Simulation summary

formula  symmetry  case  measured  functional  remark  result
Zr6GeP2  P-62m  -  -  r2SCAN  -  mean density of states in a window of roughly ±0.2 eV centred on EF 0.284 states/eV per atom
Cd3BeS2Se2  #160  -  -  PBEsol  -  ΘD (elastic) 226.0 K
CaPb4O5  #87  -  -  TASK  -  calculated Eg 1.71 eV
WMg3N4  #12  -0.5% (001) biaxial strain  -  MACE-MPA-0 (machine-learned potential)  -  energy relative to the unstrained structure 0.234 meV/atom; direction-averaged in-plane stress σip (positive for tension) -0.587 GPa
Ga2S2Te  #166  -2% (0001) biaxial strain  -  LDA  -  mean density of states in a window of roughly ±0.2 eV centred on EF 0.245 states/eV per atom; energy relative to the unstrained structure 8.605 meV/atom; direction-averaged in-plane stress σip (positive for tension) -3.282 GPa
Mo3Rh4Ir  Cmm2  -  -  HSE06  doubtful: it includes the strain energy of another functional's geometry  enthalpy of formation -0.15 eV atom⁻¹
Mg5Zn  Amm2  +1% biaxial strain in the (100) plane  -  HSE06  -  atomic volume 21.6 Å^3/atom
Cu2SO3  #14  +1.6% equibiaxial strain in (010), other strain components zero  -  r2SCAN  -  average electron effective mass 2.05 mₑ
Ti7Rh  #225  -  -  rMS-RPBEl  -  atomic volume 16.7 Å^3/atom
ScRuCuSn  F-43m  on the lattice of ScCoCuSn  -  PET-OMat-S (machine-learned potential)  -  incompressibility 170 GPa
SnMg2Se4  #227  -  -  TPSS  doubtful: it includes the strain energy of another functional's geometry  enthalpy of formation -0.91 eV atom⁻¹
NiMn2O8  #147  120° spiral magnetic order  -  HSE06  doubtful: the k-mesh, or the interpolation on it, may be too coarse  ΔE with respect to the FM-start solution 7.458 meV per Ni atom
LuMg4La3  #123  +1.5% (001) biaxial strain  -  PBEsol  -  mean density of states in a window of roughly ±0.2 eV centred on EF 1.012 states/eV per atom; energy relative to the unstrained structure 1.697 meV/atom; direction-averaged in-plane stress σip (positive for tension) 0.580 GPa
C10H2F4O2Se  #2  -  -  GAM  -  average electron effective mass 1.04 mₑ
C8H8Cl4  #14  -  -  r2SCAN+rVV10+SOC  -  average electron effective mass 2.39 mₑ
PdCs2H6  #225  -  -  r2SCAN  -  harmonic average of the effective mass of holes over crystal directions 2.084 mₑ; VRH shear modulus G 5.37 GPa; Hill-averaged Young's modulus 14.18 GPa; elastic tensor component C11 20.17 GPa; elastic tensor component C12 9.74 GPa
Al3Cu3Co2  #47  -  -  r2SCAN  doubtful  atomic volume 12.1 Å^3/atom
Pd4Hf3Si4  #71  -  -  HSE06  doubtful: the average over energy may be far from the value at the Fermi level itself, and can even change the other way  mean density of states in a window of roughly ±0.4 eV centred on EF 0.223 states/eV per atom
yttrium tantalate (YTaO4)  #36  -  YTaO4 (phase not stated): optical gap = 5.0 eV (luminescence excitation spectrum)  DD-r2SCANH  -  calculated Eg 5.78 eV
Cu3BaO4  #65  -2.25% strain applied along the [100] axis  -  r2SCAN  doubtful  maximum local spin moment 0.518 μ_B
FeLiS2  #122  -  -  r2SCAN  -  magnetization M 0.00 μ_B/atom
Ag3Mn  #221  in the MnPt3 lattice  -  SCAN+rVV10  -  magnetization M 1.08 μ_B/atom
Na6AsPS8  #6  +2% uniaxial deformation along [001], cell otherwise fixed  -  r2SCAN+rVV10  doubtful  average electron effective mass 2.00 mₑ
NbNi3  R-3m  -  NbNi3 (Pmmn): volume = 12.32 Å³/atom (diffraction)  SevenNet-0 (machine-learned potential)  -  atomic volume 12.3 Å^3/atom
CuZrMg2  #123  -  -  TM  doubtful: it includes the strain energy of another functional's geometry  energy difference ΔE with respect to the I4/mmm phase 98.55 meV/atom
A15 Nb3Al  Pm-3n  at 4.5 GPa  -  PBEsol  -  mean density of states in a window of roughly ±0.2 eV centred on EF 1.463 states/eV per atom
CdNi8  #139  -  -  WC  -  magnetization M 0.43 μ_B/atom
PbAgNi2  #139  -  -  RPA@r2SCAN  doubtful: it includes the strain energy of another functional's geometry  energy difference ΔE with respect to the I4/mmm phase -22.24 meV/atom
HfRb4S4  #121  -  -  HSE06  -  calculated minimum direct band gap 3.412 eV
Al2Ga6Se5S3  #156  -1.5% (0001) biaxial strain  -  r2SCAN+D3(BJ)  -  harmonic average of the effective mass of holes over crystal directions 0.614 mₑ; energy relative to the unstrained structure 4.792 meV/atom; direction-averaged in-plane stress σip (positive for tension) -2.139 GPa
Ni2Fe3Co2  #160  -  -  r2SCAN  doubtful: it includes the strain energy of another functional's geometry  enthalpy of formation 0.08 eV atom⁻¹
PbHgNaSb  #216  -  -  MACE-MPA-0 (machine-learned potential)  -  longitudinal sound velocity vl (polycrystalline) 2.204 km s⁻¹; transverse sound velocity vt of the polycrystalline aggregate 0.941 km s⁻¹; ΘD (elastic) 103.0 K